| compound | space group | case | method | remark | result | lab value |
|---|---|---|---|---|---|---|
| ordered Mg0.5Cd0.5Te | C2/m, monoclinic | (010) surface plane, 4.2 Å film | MS-B86bl | doubtful: it includes the strain energy of another functional's geometry | surface energy 0.18 J/m2 | - |
| ordered In0.8Ga0.2As | I-4, tetragonal | (100) surface plane, 4.7 Å film | HSE06 | - | calculated band gap 0.00 eV | In0.8Ga0.2As (alloy, zinc blende, F-43m): band gap = 0.52 eV (film, 300 K, photoluminescence) |
| CoNi2Se4 | C2/m, monoclinic | - | r2SCAN | - | shortest distance between two atoms 2.363 Å | - |
| WNiIrCo | Ama2 | - | MACE-MPA-0 (machine-learned potential) | - | shear modulus (Hill average) 132.6 GPa; Young's modulus (Hill average) 346.7 GPa; highest zone-centre vibration of the computed cell 238.8 cm⁻¹; energy of mixing from WIr2Co and WNi2Co in the Ama2 structure 7.249 meV/atom; Poisson's ratio (Hill average) 0.308; longitudinal speed of sound in a polycrystal 5.478 km/s | - |
| MoCr4Ir | F-43m | Ag substituting for Ir, 1 in 4 | r2SCAN | - | density of states within about 0.4 eV of the Fermi level 0.884 states/eV per atom | - |
| Hf3Zr3C2N4 | P3m1, trigonal | neutral carbon vacancy (next to 6 Zr), 36-atom cell, from the pure elements | r2SCAN+SOC | doubtful: it includes the strain energy of another functional's geometry | formation energy 1.96 eV | - |
| CuMoO4-III | P-1 | (010) surface, 4.8 Å film | optB88-vdW | not the ground state; doubtful: it includes the strain energy of another functional's geometry | surface energy 0.63 J/m2 | - |
| cubic scandium oxide | - | tungsten at the scandium position (site 1 of 2), 1 in 16 | AM05 | - | net spin moment of the cell 3 μB; largest spin moment on one atom 1.996 μB | - |
| V5MoFe2 | I4/mmm, tetragonal | - | PBEsol | - | density of states within about 0.4 eV of the Fermi level 0.810 states/eV per atom; shear modulus (Hill average) 101.0 GPa; Young's modulus (Hill average) 265.7 GPa; elastic constant C11 448.6 GPa; elastic constant C12 131.5 GPa; elastic constant C13 139.4 GPa | - |
| ZrTiGe2O8 | Cmm2, orthorhombic | - | PBEsol | - | calculated widest gap near the Fermi level 1.777 eV; calculated gap between filled and empty levels 1.777 eV | - |
| Ti4NbGa3 | I4/mcm, tetragonal | (101) surface plane, 11.2 Å film | r2SCAN+D3(BJ)-ATM | - | density of states within about 0.2 eV of the Fermi level 0.774 states/eV per atom; spin polarisation near the Fermi level -2.64 %; largest spin moment on one atom 1.236 μB | - |
| SbAt3 | R-3, rhombohedral | two-dimensional crystal, 1 layer | HSE03 | - | calculated band gap 2.08 eV | - |
| LiTbSe2 | R-3m, rhombohedral | (11-20) surface plane, 8.1 Å film | PBEsol | - | surface energy 0.79 J/m2 | - |
| La4PdZn | P4/mcc, tetragonal | (101) surface plane, 9.3 Å film | WC | doubtful: it includes the strain energy of another functional's geometry | surface energy 1.05 J/m2 | - |
| Rb4MnBr6 | R-3c | neutral H interstitial, 44-atom cell | r2SCAN | - | largest shift of a host atom 0.737 Å | - |
| SrFeB | P4/nmm, tetragonal | calcium at the strontium position, 1 in 8 | PBEsol | - | lattice constant a 3.685 Å; lattice constant c 8.585 Å; mean distance from the doped site to its 9 nearest neighbours 2.973 Å; change in volume per atom -1.167 % | - |